Computed values

* PbHfO3 (space group R3m): DFT-PBEsol calculated bandgap energy 3.0 eV [experiment: PbHfO3 (perovskite, Pbam): band gap = 3.4 eV (optical measurement)]
* ST12 Ge, -1.5% isotropic strain within the (001) plane: DFT-PBEsol (remark: without LO-TO splitting) maximum zone-center phonon frequency (no LO-TO splitting) 292 cm⁻¹ [experiment: Ge (Fd-3m): highest zone-centre phonon = 300 cm⁻¹ (at room temperature, by Raman spectroscopy, on intrinsic Ge)]
* AgGeP (space group R3m): DFT-r2SCAN ρ 6.017 g/cm3, average nearest-neighbor distance 2.548 Å, a 3.538 Å, c-axis length 16.15 Å, mean distance d_avg of the 14 nearest atoms from the Ag site 3.238 Å
* Ni3Si (space group Pm-3m), ε_[110] = -1%, uniaxial: DFT-r2SCAN ρ 8.190 g/cm3, average nearest-neighbor distance 2.425 Å, min. Ni–1NN distance 2.425 Å, maximum first-shell Ni–neighbour separation r_max 2.452 Å, average transverse strain 0.276 % [experiment: unstrained Ni3Si (Cu3Au type, Pm-3m): density = 7.905 g/cm³]